{"formula": "cubic perovskite TlMnCl3", "sg": "Pm-3m", "xc": "revPBE", "isotropic shear modulus [GPa]": 13.7, "isotropic Young's modulus [GPa]": 35.3, "isotropic Poisson's ratio": 0.293, "elastic constant C11 [GPa]": 45.0, "elastic constant C12 [GPa]": 20.2, "elastic constant C13 [GPa]": 20.2}
{"formula": "monoclinic CaO₅Si₂", "xc": "revPBE+D3", "elastic constant C33 [GPa]": 357, "elastic constant C44 [GPa]": 21.9, "elastic constant C66 [GPa]": 89.0}
{"formula": "perovskite lanthanum indium oxide", "xc": "r2SCAN+rVV10", "volume [Å³ per atom]": 13.9, "measured": "volume 13.97 Å³/atom (295 K, diffraction)"}
{"formula": "covellite CuS", "sg": "P63/mmc", "xc": "r2SCAN", "cohesive energy [eV per atom]": 3.71, "measured": "cohesive energy 3.473 eV per atom (298 K)"}
{"formula": "β-gallium monosulfide", "sg": "P6₃/mmc", "xc": "PBEsol", "volume [Å³ per atom]": 22.1, "measured": "volume 21.57 Å³/atom (diffraction)"}
{"formula": "RbInS2", "sg": "C2/c", "xc": "optB86b-vdW", "lattice constant a [Å]": 11.100, "lattice constant b [Å]": 11.101, "lattice constant c [Å]": 15.648, "cell angle β [degrees]": 100.24, "measured": "a = 11.065, b = 11.064, c = 15.58 Å (single crystal, 153 K, single-crystal X-ray diffraction, on the paper's own axes)"}
{"formula": "caesium nitrate-II", "xc": "revTPSS", "lattice constant a [Å]": 11.102, "lattice constant c [Å]": 7.846, "measured": "a = 10.902, c = 7.74 Å (diffraction)"}
{"formula": "N₈Si₅Sr₂", "sg": "Pmn2₁", "case": "geometry: r2SCAN", "xc": "QSGW with the vertex", "calculated least direct gap [eV]": 5.86, "measured": "band gap 4.68 eV (orthorhombic, powder, diffuse reflection spectroscopy)"}
{"formula": "D024 HfPd₃", "sg": "P6₃/mmc", "xc": "RPBE", "volume [Å³ per atom]": 16.6, "measured": "volume 15.57 Å³/atom (diffraction)"}
{"formula": "caesium tetrachlorocuprate", "sg": "Pnma", "xc": "r2SCAN", "longitudinal speed of sound [km/s]": 2.43, "transverse speed of sound [km/s]": 1.16, "Debye temperature [K]": 119}
{"formula": "BaO₁₁V₆", "sg": "P6₃/mmc", "xc": "revPBE+D3", "lattice constant a [Å]": 5.798, "lattice constant c [Å]": 13.181}
{"formula": "L12-ordered IrMn₃", "xc": "PBE", "formation energy [eV per atom]": -0.18}